## MoWS<sub>2</sub>Te<sub>2</sub> (space group Cm, no. 8), nanosheet, number of layers: 1
r²SCAN+rVV10 results
calculated smallest direct gap: 1.251 eV

## α-cristobalite GeO2 (space group P41212), (001) surface, 9.1 Å film
SCAN results
electron affinity: 6.2 eV

## GeSi<sub>2</sub>C<sub>2</sub>Sn(010) surface (space group Cm, no. 8), 5.2-Å-thick slab
GGA-PBE results
work function: 4.8 eV

## WTaN<sub>2</sub>(11-20) surface (space group P3m1, no. 156), 9.1-Å-thick slab
GGA-PBEsol results
mean distance to the nearest neighbour: 1.999 Å
distance between the film's outermost nuclei: 8.046 Å
shortest distance between two atoms: 1.901 Å

## Ti<sub>2</sub>ZrHfO<sub>8</sub> (space group Cm, no. 8)
GGA-PBE results
calculated band gap: 2.8 eV

## GaRbSeTe (space group Fmmm, no. 69)
GGA-PBEsol results
volume: 30 Å³/atom

## SnZn<sub>2</sub>GeO<sub>6</sub> (space group R3, no. 146), neutral tin-site vacancy (VSn), 40-atom host supercell
DFT-LDA results
net spin moment of the cell: 0.000 μB
largest spin moment on one atom: 0.000 μB

## FeCo(010) surface (space group P2<sub>1</sub>/m, no. 11), 7.9-Å-thick slab
MEAM (force field) results
surface energy: 2.3 J/m2

## Al<sub>2</sub>GaSb<sub>3</sub>(11-20) surface (space group P3m1, no. 156), 6.6-Å-thick slab
GGA-PBEsol results
electron affinity: 4.7 eV

## Ga<sub>2</sub>InP<sub>2</sub>As (space group P3m1, no. 156), silicon on the phosphorus site (SiP) (next to 3 Ga and 1 In), with 25% silicon
r²SCAN results
calculated gap between filled and empty levels: 0.000 eV

## Bi<sub>3</sub>Pt<sub>2</sub>Sb (space group R-3, no. 148)
r²SCAN results
formation energy: -0.3 eV/atom

## Sc2PCl3 (space group P4/mmm)
PET-MAD-S 1.6 (machine-learned potential) results
shear modulus (Hill average): 42.81 GPa
Young's modulus (Hill average): 106.0 GPa
elastic constant C11: 152.4 GPa
elastic constant C12: 27.39 GPa
elastic constant C13: 11.85 GPa
elastic constant C33: 200.3 GPa

## silica (space group P1, no. 1)
MACE-MPA-0 (machine-learned potential) results
formation energy: -2.9 eV/atom
measured: SiO2 (quartz, P3121): formation enthalpy = -217.5 kcal/mol (298 K)

## ordered Ga<sub>0.75</sub>Al<sub>0.25</sub>As (space group P3m1, no. 156)
GGA-PBE results
lattice constant a: 4.062 Å
lattice constant c: 13.37 Å
density: 4.658 g/cm³
mean distance to the nearest neighbour: 2.491 Å
shortest distance between two atoms: 2.483 Å

## ordered Mg<sub>0.5</sub>Zn<sub>0.5</sub>Te(11-20) surface (space group P3m1, no. 156), 13.4-Å-thick slab
PW91 results
remark: doubtful: it includes the strain energy of another functional's geometry
surface energy: 0.3 J/m2

## tetragonal molybdenum disilicide
WC results
density of states within about 0.2 eV of the Fermi level: 0.088 states/eV per atom

## SnGeSi<sub>2</sub>C<sub>4</sub> (space group Pm, no. 6)
GGA-PBEsol results
volume: 12 Å³/atom

## InAg<sub>4</sub>Y (space group F-43m, no. 216), neutral indium-site vacancy (VIn), 24-atom host supercell, chemical potentials taken from the elemental phases
GGA-PBE results
remark: doubtful: it includes the strain energy of another functional's geometry
formation energy: 1.7 eV

## Fe3Sn (space group Fm-3m)
GGA-PBEsol results
net magnetic moment: 1.5 μB/atom
measured: Fe3Sn (P63/mmc): net moment = 1.7 μB/atom (at 2 K, by SQUID magnetometry, on a single crystal)

## Ga<sub>2</sub>In<sub>2</sub>S<sub>3</sub>Se (space group P3m1, no. 156), neutral gallium-site vacancy (VGa) (site 1 of 2), biaxial ε<sub>∥</sub> = +1.5% on (0001), 32 atoms/cell
PBE+D3(BJ) results
mean outward shift of the defect site's first shell of neighbours: 0.147 Å
largest shift of a host atom: 1.047 Å

## nickel(II) sulfide (space group P-3m1, no. 164), neutral nickel self-interstitial (Ni<sub>i</sub>), supercell size: 36 atoms, chemical potential limit: Ni-rich
DFT-LDA results
remark: doubtful: it includes the strain energy of another functional's geometry
formation energy: 0.5 eV

## α-zirconium(11-20) surface (space group P6<sub>3</sub>/mmc, no. 194), 4.8-Å-thick slab
r²SCAN results
work function: 3.2 eV
measured: Zr (hcp, P63/mmc): work function = 4.1 eV (298.15 K)

## orthorhombic ZnGeN2 (space group Pna21), (010) surface, 9.6 Å film
GGA-PBEsol results
electron affinity: 4.4 eV

## IrCuAl4 (space group R-3m), Fe substituting for Ir, 1 in 4
PET-OMat-S (machine-learned potential) results
substitution energy: 1.9 eV